r2SCAN run on NbO5P in P-4m2 finished: volume = 12 Å³/atom [measured: NbO5P (P4/n): volume = 11.97 Å³/atom (diffraction)]